Formula	Symmetry	Theory	Enthalpy of formation [eV per atom]	lab value
chalcostibite CuSbS2	-	r2SCAN-L	-0.3	formation enthalpy -127 kJ/mol (at 298 K, by electromotive force measurements)
MgIn2S4	Imma	HSE06	-1.0	-
orthorhombic α-CuSCN	-	vdW-DF3-opt2	0.2	-
TlHgCl3	Pnma	LAK	-1.1	-
Cu2NiSn	#225	RPBE	0.1	Cu2NiSn (alloy, Fm-3m): formation enthalpy -56.39 kJ/mol (298 K, tin solution drop calorimetry)
NiB	Cmcm	HSE06	-0.2	formation enthalpy -46 kJ/mol (quoted from thermochemical reference data)
Th3N4	#166	vdW-DF2	-1.8	formation enthalpy -1290 kJ/mol (298 K)
orthorhombic Cr7C3	-	PET-OMATPES (a learned potential that was trained on r2SCAN), at its own relaxed structure and not DFT's	-0.1	formation enthalpy -149.2 kJ/mol (298 K, adiabatic oxygen combustion calorimetry)